crystal; symmetry; system; method; remark; result; experiment
B3Al2P2Sb3; R3m; -; r2SCAN+SOC; -; E_f -0.1 eV/atom; -
Ta2Nb2C3; R3m; -; PET-MAD-S 1.6 (machine-learned potential); -; lowest zone-centre optic mode frequency (negative when imaginary) 77.81 cm-1; -
BaSrHf2O6; Imm2; -; HISS; -; computed Eg (direct) 6.393 eV; -
B2NP; P-4m2; -1% biaxial strain parallel to (001); r2SCAN; without LO-TO splitting; ω_max(Γ) 934 cm-1; -
Hf2Mo; Cmcm; -1% uniaxial deformation along [010]; optB86b-vdW; -; density of states within about 0.2 eV of the Fermi energy 1.102 states/eV per atom; -
Sr2PdPtH8; C2/m; -; r2SCAN+SOC; -; atomic volume 12 Å3/atom; -
RbSbO2; C2/c; -; r2SCAN; -; computed energy gap 2.5 eV; -
BaSnO3; Pnma; -; HSE06; doubtful: it relaxed to a cell whose proportions differ from the given one's by over 8%; atomic volume 20 Å3/atom; BaSnO3 (Pm-3m): volume = 13.87 Å³/atom (diffraction)